{"compound": "O7Pa2Po", "space_group": "R-3m, No. 166", "method": "r2SCAN shifted to the HSE06 gap", "static refractive index n(0)": 2.36, "high-frequency relative permittivity": 5.57, "real part of the complex refractive index at 589 nm": 2.44, "long-wavelength Δn": 0.048, "birefringence at 589 nm": 0.055, "reciprocal dispersive power": 23}
{"compound": "F4SnSr", "space_group": "P4/nmm, No. 129", "method": "r2SCAN+rVV10 shifted to the HSE06 gap", "static refractive index n(0)": 1.76, "high-frequency relative permittivity": 3.11, "real part of the complex refractive index at 589 nm": 1.81, "long-wavelength Δn": 0.088, "birefringence at 589 nm": 0.113, "reciprocal dispersive power": 21}
{"compound": "C10H15Br2N3Zn", "space_group": "P-1", "method": "r2SCAN+rVV10 shifted to the HSE06 gap", "static refractive index n(0)": 1.74, "high-frequency relative permittivity": 3.04, "real part of the complex refractive index at 589 nm": 1.79, "long-wavelength Δn": 0.201, "birefringence at 589 nm": 0.232, "reciprocal dispersive power": 22}
{"compound": "Li3O4W", "space_group": "P-1, No. 2", "method": "r2SCAN+U shifted to the HSE06 gap", "static refractive index n(0)": 2.24, "high-frequency relative permittivity": 5.00, "real part of the complex refractive index at 589 nm": 2.48, "long-wavelength Δn": 0.522, "birefringence at 589 nm": 0.868, "direct optical absorption onset E_onset at 1 μm⁻¹ [eV]": 2.12}
{"compound": "Cl8FeLi6", "space_group": "I4/mmm, No. 139", "method": "r2SCAN+U shifted to the HSE06 gap", "static refractive index n(0)": 1.73, "high-frequency relative permittivity": 3.01, "real part of the complex refractive index at 589 nm": 1.76, "reciprocal dispersive power": 47, "direct optical absorption onset E_onset at 1 μm⁻¹ [eV]": 5.32, "calculated absorption threshold measured from the band-gap energy [eV]": 1.39}
{"compound": "BaO13S4", "space_group": "C2/c, No. 15", "method": "r2SCAN shifted to the HSE06 gap", "static refractive index n(0)": 1.60, "high-frequency relative permittivity": 2.56, "real part of the complex refractive index at 589 nm": 1.61, "long-wavelength Δn": 0.015, "birefringence at 589 nm": 0.016, "reciprocal dispersive power": 70}
{"compound": "MgZnCoF6", "space_group": "P-31c", "method": "r2SCAN+U shifted to the HSE06 gap", "static refractive index n(0)": 1.49, "high-frequency relative permittivity": 2.21, "real part of the complex refractive index at 589 nm": 1.50, "long-wavelength Δn": 0.028, "birefringence at 589 nm": 0.029, "reciprocal dispersive power": 86}
{"compound": "CsFeH3CP2O10", "space_group": "P21/c, No. 14", "method": "r2SCAN+U+rVV10 shifted to the HSE06 gap", "static refractive index n(0)": 1.63, "high-frequency relative permittivity": 2.65, "real part of the complex refractive index at 589 nm": 1.65, "long-wavelength Δn": 0.082, "birefringence at 589 nm": 0.088, "reciprocal dispersive power": 34}
{"compound": "LiNiO2", "space_group": "C2/m", "method": "r2SCAN+U shifted to the HSE06 gap", "static refractive index n(0)": 2.37, "high-frequency relative permittivity": 5.60, "real part of the complex refractive index at 589 nm": 2.60, "long-wavelength Δn": 0.511, "birefringence at 589 nm": 0.584, "direct optical absorption onset E_onset at 1 μm⁻¹ [eV]": 2.60}
{"compound": "KCuHF6", "space_group": "P1", "method": "r2SCAN shifted to the HSE06 gap", "static refractive index n(0)": 1.73, "high-frequency relative permittivity": 2.99, "real part of the complex refractive index at 589 nm": 1.84, "long-wavelength Δn": 0.179, "birefringence at 589 nm": 0.204, "reciprocal dispersive power": 7.0}
{"compound": "AgF8Na2Ti", "space_group": "Cmmm, No. 65", "method": "r2SCAN shifted to the HSE06 gap", "static refractive index n(0)": 1.57, "high-frequency relative permittivity": 2.46, "real part of the complex refractive index at 589 nm": 1.62, "long-wavelength Δn": 0.189, "birefringence at 589 nm": 0.254, "reciprocal dispersive power": 9.0}
{"compound": "CdO3V", "space_group": "Pnma, No. 62", "method": "r2SCAN+U shifted to the HSE06 gap", "static refractive index n(0)": 2.04, "high-frequency relative permittivity": 4.17, "real part of the complex refractive index at 589 nm": 2.11, "long-wavelength Δn": 0.151, "birefringence at 589 nm": 0.163, "reciprocal dispersive power": 16}
{"compound": "O12Sb5Sm3", "space_group": "I-43m, No. 217", "method": "r2SCAN shifted to the HSE06 gap", "remark": "4f levels left out", "static refractive index n(0)": 2.11, "high-frequency relative permittivity": 4.44, "real part of the complex refractive index at 589 nm": 2.18, "reciprocal dispersive power": 20, "direct optical absorption onset E_onset at 1 μm⁻¹ [eV]": 4.27, "calculated absorption threshold measured from the band-gap energy [eV]": 0.01}
{"compound": "C8H11N7O5", "space_group": "P-1, No. 2", "method": "r2SCAN+rVV10 shifted to the HSE06 gap", "static refractive index n(0)": 1.75, "high-frequency relative permittivity": 3.06, "real part of the complex refractive index at 589 nm": 1.80, "long-wavelength Δn": 0.400, "birefringence at 589 nm": 0.462, "reciprocal dispersive power": 18}
{"compound": "RbPrSiTe4", "space_group": "P21/m", "method": "r2SCAN+rVV10 shifted to the HSE06 gap", "static refractive index n(0)": 2.62, "high-frequency relative permittivity": 6.85, "real part of the complex refractive index at 589 nm": 2.98, "long-wavelength Δn": 0.164, "birefringence at 589 nm": 0.343, "direct optical absorption onset E_onset at 1 μm⁻¹ [eV]": 2.12}
{"compound": "AgCaFSe", "space_group": "P4/nmm, No. 129", "method": "r2SCAN shifted to the HSE06 gap", "static refractive index n(0)": 2.38, "high-frequency relative permittivity": 5.65, "real part of the complex refractive index at 589 nm": 2.65, "long-wavelength Δn": 0.016, "birefringence at 589 nm": 0.153, "direct optical absorption onset E_onset at 1 μm⁻¹ [eV]": 2.08}
{"compound": "As2N2Th3", "space_group": "C2/m, No. 12", "method": "r2SCAN shifted to the HSE06 gap", "static refractive index n(0)": 3.43, "high-frequency relative permittivity": 11.8, "real part of the complex refractive index at 589 nm": 3.92, "long-wavelength Δn": 0.389, "birefringence at 589 nm": 0.650, "direct optical absorption onset E_onset at 1 μm⁻¹ [eV]": 1.37}
{"compound": "C14H15NO2S", "space_group": "P-1", "method": "r2SCAN+rVV10 shifted to the HSE06 gap", "static refractive index n(0)": 1.75, "high-frequency relative permittivity": 3.06, "real part of the complex refractive index at 589 nm": 1.79, "long-wavelength Δn": 0.250, "birefringence at 589 nm": 0.283, "reciprocal dispersive power": 26}
{"compound": "BaNpTaO6", "space_group": "P-31c", "method": "r2SCAN shifted to the HSE06 gap", "static refractive index n(0)": 1.94, "high-frequency relative permittivity": 3.77, "real part of the complex refractive index at 589 nm": 1.99, "long-wavelength Δn": 0.193, "birefringence at 589 nm": 0.233, "reciprocal dispersive power": 19}
{"compound": "BiHLaLi", "space_group": "P4/nmm, No. 129", "method": "r2SCAN shifted to the HSE06 gap", "static refractive index n(0)": 3.91, "high-frequency relative permittivity": 15.3, "real part of the complex refractive index at 589 nm": 4.20, "long-wavelength Δn": 0.141, "birefringence at 589 nm": 0.279, "direct optical absorption onset E_onset at 1 μm⁻¹ [eV]": 1.06}
{"compound": "O10Th4U", "space_group": "R-3m, No. 166", "method": "r2SCAN+U shifted to the HSE06 gap", "static refractive index n(0)": 2.08, "high-frequency relative permittivity": 4.31, "real part of the complex refractive index at 589 nm": 2.12, "long-wavelength Δn": 0.015, "birefringence at 589 nm": 0.024, "direct optical absorption onset E_onset at 1 μm⁻¹ [eV]": 2.67}
{"compound": "Cr2F9KPb", "space_group": "Pnma, No. 62", "method": "r2SCAN+U shifted to the HSE06 gap", "static refractive index n(0)": 1.59, "high-frequency relative permittivity": 2.52, "real part of the complex refractive index at 589 nm": 1.60, "long-wavelength Δn": 0.016, "birefringence at 589 nm": 0.017, "reciprocal dispersive power": 55}
{"compound": "CsF4Sc", "space_group": "Pmmn, No. 59", "method": "r2SCAN shifted to the HSE06 gap", "static refractive index n(0)": 1.49, "high-frequency relative permittivity": 2.23, "real part of the complex refractive index at 589 nm": 1.50, "long-wavelength Δn": 0.031, "birefringence at 589 nm": 0.033, "reciprocal dispersive power": 85}
{"compound": "BiCs4Rb2Sb", "space_group": "P-6m2, No. 187", "method": "r2SCAN+rVV10 shifted to the HSE06 gap", "static refractive index n(0)": 2.66, "high-frequency relative permittivity": 7.07, "real part of the complex refractive index at 589 nm": 1.89, "long-wavelength Δn": 0.091, "birefringence at 589 nm": 0.797, "direct optical absorption onset E_onset at 1 μm⁻¹ [eV]": 0.87}
{"compound": "As2BaGe", "space_group": "C2/c, No. 15", "method": "r2SCAN+rVV10 shifted to the HSE06 gap", "static refractive index n(0)": 3.20, "high-frequency relative permittivity": 10.3, "real part of the complex refractive index at 589 nm": 4.05, "long-wavelength Δn": 0.064, "birefringence at 589 nm": 0.381, "direct optical absorption onset E_onset at 1 μm⁻¹ [eV]": 1.54}
{"compound": "Cs2HO4V", "space_group": "Cmc21, No. 36", "method": "r2SCAN shifted to the HSE06 gap", "static refractive index n(0)": 1.71, "high-frequency relative permittivity": 2.91, "real part of the complex refractive index at 589 nm": 1.74, "long-wavelength Δn": 0.031, "birefringence at 589 nm": 0.035, "reciprocal dispersive power": 32}
{"compound": "CoFeO12Ta4", "space_group": "Cmmm, No. 65", "method": "r2SCAN+U shifted to the HSE06 gap", "static refractive index n(0)": 2.24, "high-frequency relative permittivity": 5.02, "real part of the complex refractive index at 589 nm": 2.33, "long-wavelength Δn": 0.082, "birefringence at 589 nm": 0.091, "direct optical absorption onset E_onset at 1 μm⁻¹ [eV]": 3.09}
{"compound": "BaCaPa2O7", "space_group": "I-4m2", "method": "r2SCAN shifted to the HSE06 gap", "static refractive index n(0)": 1.90, "high-frequency relative permittivity": 3.61, "real part of the complex refractive index at 589 nm": 1.93, "long-wavelength Δn": 0.041, "birefringence at 589 nm": 0.042, "reciprocal dispersive power": 38}
{"compound": "TlBeGaCl4", "space_group": "P21/m", "method": "r2SCAN+rVV10 shifted to the HSE06 gap", "static refractive index n(0)": 2.00, "high-frequency relative permittivity": 3.99, "real part of the complex refractive index at 589 nm": 2.06, "long-wavelength Δn": 0.047, "birefringence at 589 nm": 0.049, "reciprocal dispersive power": 22}
{"compound": "CdCl6Mn2", "space_group": "P-31m, No. 162", "method": "r2SCAN+U+rVV10 shifted to the HSE06 gap", "static refractive index n(0)": 1.83, "high-frequency relative permittivity": 3.34, "real part of the complex refractive index at 589 nm": 1.86, "long-wavelength Δn": 0.048, "birefringence at 589 nm": 0.051, "reciprocal dispersive power": 40}
{"compound": "Bi2Br6Cl3Cs3", "space_group": "P-3m1, No. 164", "method": "r2SCAN shifted to the HSE06 gap with spin–orbit coupling", "static refractive index n(0)": 2.06, "high-frequency relative permittivity": 4.24, "real part of the complex refractive index at 589 nm": 2.24, "long-wavelength Δn": 0.028, "birefringence at 589 nm": 0.035, "direct optical absorption onset E_onset at 1 μm⁻¹ [eV]": 2.59}
{"compound": "magnesium metasilicate post-perovskite", "method": "r2SCAN shifted to the HSE06 gap", "static refractive index n(0)": 1.75, "high-frequency relative permittivity": 3.05, "real part of the complex refractive index at 589 nm": 1.76, "long-wavelength Δn": 0.032, "birefringence at 589 nm": 0.032, "reciprocal dispersive power": 92, "observed": "MgSiO3 (enstatite (orthorhombic), Pbca): size of the birefringence = 0.009; MgSiO3 (Pbca): electronic permittivity = 2.69 (along b, 60 K, polarised infrared reflectance); MgSiO3 (clinoenstatite, P21/c): refractive index = 1.66 (at 589 nm)"}